formula  symmetry  case  functional  remark  aggregate compressional wave velocity V$_{P}$ [km s⁻¹]  speed of sound (shear waves, polycrystal) [km s⁻¹]  Debye characteristic temperature from elastic data [K]  measured
CoGe2  I4/mmm  -  DFT (PBEsol)  -  4.639  1.940  272.6  -
barium lanthanum oxide BaLa$_{2}$O$_{4}$  Fd$\bar{3}$m  -  MACE-MPA-0 (machine-learned potential)  -  4.783  2.287  277.6  -
Cr-Sn compound Cr$_{3}$Sn  Pm$\bar{3}$n  -  MACE-MPA-0 (machine-learned potential)  -  5.069  2.051  288.4  -
manganese tin selenide Mn$_{2}$SnSe$_{4}$  I$\bar{4}$2m  -  DFT (PBEsol)  -  3.014  1.645  186.6  -
sodium barium cobalt hydride NaBaCoH$_{6}$  F$\bar{4}$3m  -  PET-OMat-S (machine-learned potential)  -  3.917  2.003  288.8  -
Mg-Ta-Co compound MgTaCo$_{2}$  Fm$\bar{3}$m  in the unit cell of MgTaRu$_{2}$  MACE-MPA-0 (machine-learned potential)  -  4.483  2.518  334.8  -
Sc6In2N  Fm-3m  -  PET-OMat-S (machine-learned potential)  -  5.609  3.363  404.7  -
Ir-Rh compound IrRh$_{7}$  Fm$\bar{3}$m  -  GFN1-xTB (tight binding)  -  4.886  2.611  357.6  -
V6SnGe  Pm-3  -  SevenNet-0 (machine-learned potential)  -  5.639  2.602  358.5  -
DyHgPb  F-43m  -  MACE-MPA-0 (machine-learned potential)  -  2.218  0.803  87.78  -
Y3InN  Pm-3m  on the lattice of Y3TiN  DFT (PBEsol)  -  5.570  3.400  402.0  -
rocksalt mercury sulfide  -  -  DFT-LDA  -  3.514  1.493  185.9  HgS (cinnabar, P3121): longitudinal speed of sound 2.4 km/s, transverse speed of sound 1.27 km/s; HgS (phase not stated): Debye temperature 152 K (calorimetric, extrapolated to 0 K)
RbK4CuAs2  No. 166  in the RbK4CuSb2 lattice  HSE06 hybrid DFT  -  2.021  1.184  117.4  -
zirconium palladium germanide Zr$_{4}$Pd$_{7}$Ge$_{6}$  Im$\bar{3}$m  -  MACE-MPA-0 (machine-learned potential)  -  5.048  2.533  329.6  -
MgTiFe4  F-43m  -  EAM (force field)  -  6.652  3.585  493.6  -
Nb-Co-Pt compound NbCo$_{2}$Pt  P4/mmm  in the unit cell of VCo$_{2}$Pt  DFT (PBEsol)  -  6.709  3.664  534.1  -
half-Heusler ZrPdPb  F$\bar{4}$3m  -  EAM (force field)  -  3.358  1.048  120.2  -
HfB$_{12}$ (hafnium dodecaboride)  Fm$\bar{3}$m  -  PET-OMat-S (machine-learned potential)  -  10.10  6.408  1062  -
rocksalt yttrium monosulfide  Fm$\bar{3}$m  -  PET-OMat-S (machine-learned potential)  -  5.210  2.410  292.5  longitudinal speed of sound 5.794 km/s (single crystal, isotropic average of ultrasonic single-crystal elastic constants), transverse speed of sound 3181 m/s, or 3.181 km/s (NaCl type, polycrystal), Debye temperature 387 K (NaCl structure, from elastic constants, from measured elastic constants)
cadmium mercury sulfide CdHg$_{3}$S$_{4}$  P$\bar{4}$3m  in the unit cell of MgHg$_{3}$S$_{4}$  MACE-MPA-0 (machine-learned potential)  -  3.369  1.425  161.8  -
Ta-W-Cu compound TaW$_{2}$Cu  Fm$\bar{3}$m  -  EAM (force field)  -  4.704  2.482  331.2  -
Pt3Tl7  Im-3m  -  MACE-MPA-0 (machine-learned potential)  -  2.294  1.073  123.2  -
Ni-Al compound Ni$_{5}$Al  Pmmn  -  DFT (PBEsol)  -  6.383  3.358  507.1  -
AlGeP  P3m1  -  DFT (PBEsol)  -  6.475  3.718  443.5  -
Hf-Mo-Nb compound HfMoNb  P3m1  -  DFT (PBEsol)  -  4.481  1.919  247.5  -
CsCl-type MnV  -  -  PET-OMat-S (machine-learned potential)  -  7.113  3.942  573.5  -
Cu-Ir-Cd compound Cu$_{3}$IrCd$_{8}$  Pm$\bar{3}$m  -  PET-OMat-S (machine-learned potential)  -  3.217  1.391  168.8  -
Ni-Ag compound Ni$_{3}$Ag  Pm$\bar{3}$m  -  PET-OMat-S (machine-learned potential)  -  5.182  2.653  382.2  -
Ti-Tc-Pd-Al compound TiTcPdAl  F$\bar{4}$3m  -  PET-OMat-S (machine-learned potential)  -  6.149  3.356  455.5  -
Ca-Pt-Ag compound CaPt$_{4}$Ag  F$\bar{4}$3m  -  DFT (PBEsol)  -  4.320  2.278  292.2  -
manganese gallium sulfide Mn$_{2}$GaS$_{4}$  Fd$\bar{3}$m  -  MACE-MPA-0 (machine-learned potential)  not the ground state  5.191  2.729  338.5  -
Co-Pt-Ni compound Co$_{3}$PtNi$_{2}$  P2/m  -  DFT (PBEsol)  -  5.793  3.191  471.0  -